Computed values

| Formula | Symmetry | Case | observed | Theory | Volume [Å³/atom] |
|---|---|---|---|---|---|
| B2 MnRh | - | - | volume = 14.20 Å³/atom (diffraction) | GGA-PBEsol | 13.5 |
| NbMoS4 (niobium molybdenum sulfide) | P-6m2, #187 | - | - | GFN1-xTB (tight binding) | 17.0 |
| ZrVN (zirconium vanadium nitride) | Pmn21, #31 | - | - | GGA-PBE | 13.2 |
| AlSbO4 | P3221, #154 | - | - | SevenNet-l3i5 (machine-learned potential) | 16.1 |
| Li3Cl2Br | P-6m2, #187 | - | - | GGA-PBE | 18.7 |
| YBr3 (yttrium bromide) | Pm-3m, #221 | - | - | PET-OMat-S (machine-learned potential) | 43.5 |
| Ba2YCu3O8 (barium yttrium copper oxide) | P4/mmm, #123 | (100) in-plane biaxial strain of +1.5% | - | PET-OMat-S (machine-learned potential) | 13.0 |
| HfZrTi2Mo2N6 | Pm | +1% biaxial strain in the (001) plane | - | GGA-PBE | 10.8 |